Computed values

formula & space group & system & observed & theory & remark & result \\
\hline
AsOF & #4 & - & - & HSE06+D3(BJ) & - & calculated electronic band gap 5.39 eV \\
InSc$_{2}$Y$_{3}$N$_{6}$ & #65 & - & - & PBEsol & - & lowest zone-center optical phonon frequency (negative if imaginary) -101.8 cm^-1 \\
In2Ga2PAs3 & R3m & at 4 GPa & - & r2SCAN & - & cell length a 4.045 Å; unit cell dimension c 40.01 Å; theoretical density 5.490 g/cm3; average nearest-neighbor distance ⟨d$_{NN}$⟩ 2.444 Å; shortest In–neighbor distance in the first coordination shell 2.515 Å; longest In bond length in the first coordination shell 2.590 Å \\
InCu$_{2}$SbO$_{6}$ & #146 & - & - & PBEsol+SOC & - & magnetic moment 0.20 μB/atom \\
ScSbO3 & R3m & - & - & r2SCAN & - & theoretical density 4.800 g/cm3; average nearest-neighbor distance ⟨d$_{NN}$⟩ 2.013 Å; cell length a 5.867 Å; unit cell dimension c 7.476 Å; average nearest-neighbor distance at the 6-coordinate Sc site 2.144 Å \\
Sc2ZrIn & P4/mmm & +2% biaxial strain in the (001) plane & - & LDA & - & lowest zone-center optical phonon frequency (negative if imaginary) 110.4 cm^-1 \\
GaCdInZnSr & #5 & - & - & PET-OMat-S (machine-learned potential) & doubtful: it relaxed to a cell whose proportions differ from the given one's by over 8% & maximum zone-centre vibrational frequency of the computational cell 178.9 cm^-1; mixing enthalpy with respect to Imm2 SrZnInGa$_{2}$ and Imm2 SrZnInCd$_{2}$ 29.87 meV/atom \\
FeSi-type ruthenium monosilicide & - & +2.25% biaxial strain in the (001) plane & unstrained RuSi (P213): band gap 0.26 eV (electrical transport) & HSE12s & - & calculated electronic band gap 0.56 eV \\
Sn$_{5}$SrTe$_{6}$ & #12 & - & - & r2SCAN & - & conduction-band effective mass 0.14 m0 \\
PtBaSO$_{6}$ & #149 & - & - & r²SCAN+D3(BJ) & - & lowest zone-center optical phonon frequency (negative if imaginary) 94.09 cm^-1; mean high-frequency relative permittivity 4.295; n$_{avg}$ (long-wavelength limit, mean over directions) 2.072; birefringence (n$_{e}$ − n$_{o}$) -0.404 \\
Fe$_{2}$MnMo$_{3}$W$_{3}$Nb$_{3}$ & #44 & - & - & r2SCAN & doubtful & magnetic moment 0.25 μB/atom \\
Sr2ScTaO6 & P4/mmm & - & - & r2SCAN & - & E$_{form}$ -3.46 eV/atom \\
AlCuCo & #107 & -1.2% uniaxial strain along [110] & - & PBEsol & - & atomic volume 11.5 Å³ per atom \\
PdV$_{2}$SrSe$_{8}$ & #147 & - & - & PBEsol & doubtful: the gap is so narrow that the bands may be inverted & conduction-band effective mass 0.48 m0 \\
ZrTaHfSi$_{6}$ & #3 & - & - & r2SCAN & - & theoretical density 7.327 g/cm3; average nearest-neighbor distance ⟨d$_{NN}$⟩ 2.622 Å; cell length a 4.877 Å; unit-cell parameter b 6.757 Å; unit cell dimension c 4.903 Å; interaxial angle β in the conventional cell 119.7 deg \\
Mn5Rh & P-62m & - & - & r2SCAN & without LO-TO splitting & highest phonon wavenumber at q = 0 (without LO–TO splitting) 277 cm^-1 \\